HSE06 predicts that Ta3Co7RuAl (P3m1) has an E_form of -0.18 eV per atom.
HSE06 predicts that AuRhGeS4 (Imma) (ε_biax = -1.5% in the (100) plane) has a maximum distance from Au to its first-shell neighbors of 2.443 Å and a relative change in the (100) interplanar spacing of 1.318 %.
HSE06 predicts that Co4ZnIn3 (P4/mmm) has an average volume per atom of 13.8 Å³ per atom.
r²SCAN predicts that La4BiAs2Te (P2/m) has an average nearest-neighbor distance at the 6-coordinate Bi site of 3.282 Å.
TASK gives C18H8Se4 (P21/c) a harmonic average of the effective mass of holes over crystal directions of 1.339 m_0.
BEEF-vdW predicts that Mn2Ru3Zn (P-3m1) has an E_form of -0.01 eV per atom.
PET-OMAD-S+D3(BJ) (machine-learned potential) gives 36H-silicon carbide (ε_biax = +1% in the (0001) plane) a total energy per atom referenced to zero strain of 3.670 meV/atom and a mean in-plane stress (negative in compression) of 5.663 GPa.
r²SCAN predicts that TaVCo2 (P2_1/m) (under 4 GPa pressure) has a maximum distance from Ta to its first-shell neighbors of 3.234 Å and a relative volume variation of -1.610 %.
PBEsol gives Cu2Au3Sn (Cmmm) an E_form of -0.02 eV per atom.
HSE12s predicts that YSn3 (Pm-3m) (on the lattice of USn3) has an electronic density of states near the Fermi level (within about 0.2 eV) of 0.423 states/eV per atom and an average electron speed at the Fermi level of 7.909 10⁵ m/s.
r2SCAN+rVV10 gives Cu7Ag (Fm-3m) an E_form of 0.07 eV per atom.
PBEsol gives Co2Fe3Sn3 (Pmmm) a magnetization M of 0.82 μB per atom.
PBEsol gives LaZn4Ga2 (Cmmm) (under 5 GPa pressure) a compression modulus of 106 GPa.
PBEsol predicts that Nb3Ir (Pm-3n) (ε_biax = -1.2% in the (111) plane) has an electronic density of states near the Fermi level (within about 0.2 eV) of 0.679 states/eV per atom, a total energy per atom referenced to zero strain of 5.392 meV/atom and a mean in-plane stress (negative in compression) of -4.323 GPa.
PBEsol predicts that ZrNbCN (Pmma) (ε_biax = +1% in the (001) plane) has a R(589 nm) of 36.08 %, a real part of the complex refractive index at 589 nm of 2.469, a k at 589 nm of 1.849, a real part of the complex refractive index at 193 nm of 2.107 and a k at 193 nm of 2.279.
r²SCAN predicts that Ba3AlO4F (I4/mcm) has an average volume per atom of 16.7 Å³ per atom.
rVV10 predicts that F (R-3m) (remark: doubtful: two programs disagree under rVV10) has a theoretical direct gap E_g,dir of 2.164 eV.
HSE06+D3 predicts that C3H3BrN2O3 (P21/m) has a minimum first-shell distance around Br of 1.831 Å and a maximum distance from Br to its first-shell neighbors of 1.831 Å.
HSE06 gives CdI2-type hafnium diselenide a theoretical VBM–CBM gap of 1.16 eV. Experimentally, it has a band gap of 1.13 eV (1T octahedral layered).
LAK predicts that BaAg2GeSSe3 (P1) has an electron effective mass m* of 0.24 m_0.
PBEsol+SOC predicts that UPtGa5 (P4/mmm) (remark: doubtful) has a largest atomic spin magnetic moment of 0.484 μ_B. In the lab, it shows an ordered moment of 0.25 μB (for U).
revTPSS predicts that In2PbMo2O8 (R-3m) has an electron effective mass m* of 1.69 m_0.
rVV10 gives Na2BaSiSe4 (I-42m) an average volume per atom of 28.4 Å³ per atom.
LDA gives MoAlGe (I4mm) an electronic density of states near the Fermi level (within about 0.2 eV) of 0.653 states/eV per atom and an average electron speed at the Fermi level of 2.964 10⁵ m/s.